Calculated properties

Task: estimate the HSE12s result for hexagonal TiAs (P-6m2) (-1% biaxial strain in the (0001) plane).
Answer: net magnetization 0.47 μ_B/atom

Task: estimate the r²SCAN+SOC result for orthorhombic Tl2Ba2O5 (Ima2) (+2.4% biaxial strain in the (001) plane, other dimensions held).
Answer: strain energy E_s 12.82 meV/atom and mean in-plane stress (negative in compression) 4.424 GPa

Q: What does PET-MAD-S 1.6 (machine-learned potential) give for monoclinic CdLi2SiSe2STe (Cm)?
A: The bulk modulus B_0 is 37 GPa.

Task: estimate the r²SCAN+SOC result for rhombohedral BiFrF6 (R-3).
Answer: theoretical bandgap energy 3.58 eV

Q: What does DFT-PBEsol give for NaInO2 (R-3m)?
A: The effective mass of electrons is 0.27 m₀.

Q: What does DFT-r2SCAN give for tetragonal MgK2GeSe4 (I-42m) (+2.4% biaxial strain in the (110) plane)?
A: The unit-cell edge length a is 8.103 Å, the c-axis lattice parameter is 6.836 Å, the mass per unit volume is 3.636 g/cm3, the average nearest-neighbor distance ⟨d_NN⟩ is 2.669 Å, the shortest Mg–neighbor distance in the first coordination shell is 2.640 Å and the distance from Mg to its farthest first-shell neighbor is 2.643 Å.

Task: estimate the DFT-HSE06 result for LaPtSn2Si (I4mm).
Answer: N(E) within ~0.2 eV of E_F 0.210 states/eV per atom

Q: What does evGW@r²SCAN give for wolframite-type TaScO4 (-1% uniaxial strain along [010])?
A: The theoretical bandgap energy is 6.80 eV.

Task: estimate the BEEF-vdW result for tetragonal PdLa2Mg2 (I4/mmm).
Answer: lowest zone-centre optic mode frequency (negative when imaginary) 42.12 cm-1

Q: What does DFT-PBEsol give for rhombohedral GaScN2 (R-3m)?
A: The V/N is 10.3 Å³/atom.

Q: What does optB88-vdW give for hexagonal Ti2S (P63/mmc)?
A: The V/N is 16.2 Å³/atom.
Experimentally, Ti2S (Pnnm) has a volume of 14.72 Å³/atom (diffraction).

Task: estimate the DFT-r2SCAN result for trigonal TlPbRbBr6 (P312) (remark: doubtful).
Answer: hole effective mass (harmonic mean over directions) 4.675 m₀

Q: What does DFT-HSE06 give for monoclinic PbGa2HgCl4 (C2/m)?
A: The E_f is -0.80 eV per atom.

Q: What does DFT (LDA) give for monoclinic BiLaNa2Se3S (Pm) (remark: doubtful: it includes the strain energy of another functional's geometry)?
A: The E_f is -1.24 eV per atom.

Task: estimate the PBEsol+D3 result for orthorhombic Ga2BP3 (Cmc21).
Answer: theoretical bandgap energy 1.05 eV

Task: estimate the HSE12s+SOC result for cubic Al4YSr (F-43m) (+1% biaxial strain in the (110) plane).
Answer: N(E) within ~0.2 eV of E_F 0.477 states/eV per atom, strain energy E_s 2.011 meV/atom and mean in-plane stress (negative in compression) 1.463 GPa

Task: estimate the DFT-r2SCAN result for RhAl (P4/mmm).
Answer: S-wave velocity of the polycrystalline material 3.603 km s⁻¹ and elastic-constant Debye temperature T_D 506.2 K

Q: What does DFT-r2SCAN give for In (I4/mmm) (+2% uniaxial strain along [001], other dimensions held)?
A: The N(E) within ~0.2 eV of E_F is 0.408 states/eV per atom, the ⟨v_F⟩ is 16.15 10⁵ m/s, the orientationally averaged unscreened plasma frequency is 10.50 eV, the ab-plane unscreened plasma frequency is 10.36 eV, the intraband plasma energy for polarisation parallel to the c axis is 10.76 eV and the orientation-averaged ρλ product is 7.539 10⁻¹⁶ Ω m².
As measured, unstrained In (I4/mmm) has a plasma energy of 10.9 eV (unrestricted Drude plus two-Lorentz fit).

Task: estimate the DFT-HSE06 result for Ba2Sr2Cd4Si3Ge (I4mm).
Answer: V/N 27.4 Å³/atom

Task: estimate the PBEsol+D3(BJ) result for monoclinic ZnAg2SiSTe3 (Cm) (remark: doubtful: the gap is so narrow that the bands may be crossed or inverted).
Answer: theoretical bandgap energy 0.05 eV

Q: What does PET-OMat-S (machine-learned potential) give for rhombohedral Sn2Pd3S2 (R-3m)?
A: The Voigt–Reuss–Hill shear modulus is 26.99 GPa, the E_VRH is 71.41 GPa, the second-order elastic constant C11 is 88.04 GPa, the second-order elastic constant C12 is 45.05 GPa, the second-order elastic constant C13 is 54.61 GPa and the second-order elastic constant C33 is 138.4 GPa.

Q: What does rVV10 give for cubic NiScLiGe (F-43m)?
A: The hole effective mass (harmonic mean over directions) is 0.376 m₀, the Voigt–Reuss–Hill shear modulus is 62.77 GPa, the E_VRH is 155.2 GPa, the second-order elastic constant C11 is 154.6 GPa and the second-order elastic constant C12 is 69.86 GPa.

Q: What does DFT-HSE06 give for In3GaP2Sb2 (R3m) (+2.4% biaxial strain in the (0001) plane)?
A: The V/N is 29.7 Å³/atom.

Q: What does rVV10 give for triclinic AsSe5F (P1)?
A: The E_f is -0.35 eV per atom.

Q: What does GFN1-xTB (tight binding) give for SnSi5C6 (P3m1)?
A: The bulk modulus B_0 is 201 GPa.

Q: What does PBEsol+DMFT give for tetragonal GaRhZnTi (I-4m2)?
A: The largest long-lived d-shell local moment in the paramagnetic state is 0.052 Bohr magnetons, the instantaneous d-shell moment (maximum over sites) is 1.630 Bohr magnetons and the quasiparticle mass enhancement is 1.139.

Q: What does DFT-HSE06 give for orthorhombic Mo2NbW6Ta3 (Immm)?
A: The lowest zone-centre optic mode frequency (negative when imaginary) is 134.0 cm-1.

Task: estimate the r²SCAN+D3(BJ) result for monoclinic ScSb3Se4S2 (Pm).
Answer: mass per unit volume 5.069 g/cm3, average nearest-neighbor distance ⟨d_NN⟩ 2.622 Å, unit-cell edge length a 7.010 Å, length of lattice vector b 3.896 Å, c-axis lattice parameter 9.791 Å and ∠(a, c) of the conventional cell 104.5 degrees

Q: What does vdW-DF2 give for monoclinic AgSbO2 (C2/c) (remark: doubtful)?
A: The hole effective mass (harmonic mean over directions) is 1.363 m₀.

Q: What does GFN1-xTB (tight binding) give for cubic Cu7Au (Fm-3m)?
A: The V/N is 14.5 Å³/atom.

Q: What does DFT-r2SCAN give for triclinic InZn3AgS5 (P1) (at 1 GPa)?
A: The lowest zone-centre optic mode frequency (negative when imaginary) is 44.04 cm-1, the mean electronic dielectric constant ε_∞ is 5.786 and the isotropically averaged refractive index n(λ → ∞) is 2.405.
Measurements on InZn3AgS5 (hexagonal) at ambient pressure find a refractive index of 2.5 (at 532 nm, along c).

Q: What does PET-OMat-S (machine-learned potential) give for Ti2Au2NiCuZn2 (P-4m2)?
A: The E_f is -0.30 eV per atom.